{"compound": "Pb2BiVO6", "space_group": "P4/mmm", "method": "rSCAN", "remark": "not the ground state", "electronic density of states near the Fermi level (within about 0.2 eV) [states/eV per atom]": 0.065, "spin polarisation near the Fermi level [%]": 28.04, "largest atomic spin magnetic moment [μB]": 0.998}
{"compound": "tungsten diselenide", "system": "2D sheet, -0.5% biaxial strain in its plane", "method": "r2SCAN meta-GGA", "electron effective mass m* [mₑ]": 0.33}
{"compound": "RuCoNiSi6", "space_group": "P3m1", "system": "-1% uniaxial strain along [1-100]", "method": "DFT (PBE)", "electronic density of states near the Fermi level (within about 0.2 eV) [states/eV per atom]": 0.350}
{"compound": "Ta2PdS6", "space_group": "C2/m", "method": "PBE+D3(BJ)", "electronic density of states near the Fermi level (within about 0.2 eV) [states/eV per atom]": 0.144}
{"compound": "zincospiroffite (Zn2Te3O8)", "experiment": "a = 12.681, b = 5.2, c = 11.786 Å (single crystal, single-crystal X-ray diffraction, on the paper's own axes)", "method": "DFT (PBEsol)", "a-axis length [Å]": 12.57, "lattice parameter b [Å]": 5.208, "unit-cell parameter c [Å]": 11.68, "density [g/cc]": 5.649, "average nearest-neighbor distance [Å]": 1.939, "conventional unit cell angle β [degrees]": 99.39}
{"compound": "Sn6S", "space_group": "P-31c", "method": "r²SCAN+rVV10", "enthalpy of formation [eV atom⁻¹]": 0.03}
{"compound": "ordered Ge0.25Si0.75", "space_group": "P2_1/m", "system": "at 3 GPa", "method": "PET-OMat-S (machine-learned potential)", "wavenumber of the lowest-lying optical phonon at the Brillouin zone centre (negative if imaginary) [1/cm]": 67.44}
{"compound": "Au3Cu3Sn2", "space_group": "Amm2", "system": "-1.5% uniaxial strain along [010]", "method": "r2SCAN meta-GGA", "distance from Sn to its farthest first-shell neighbor [Å]": 3.274, "avg. transverse strain ε_T [%]": 0.627}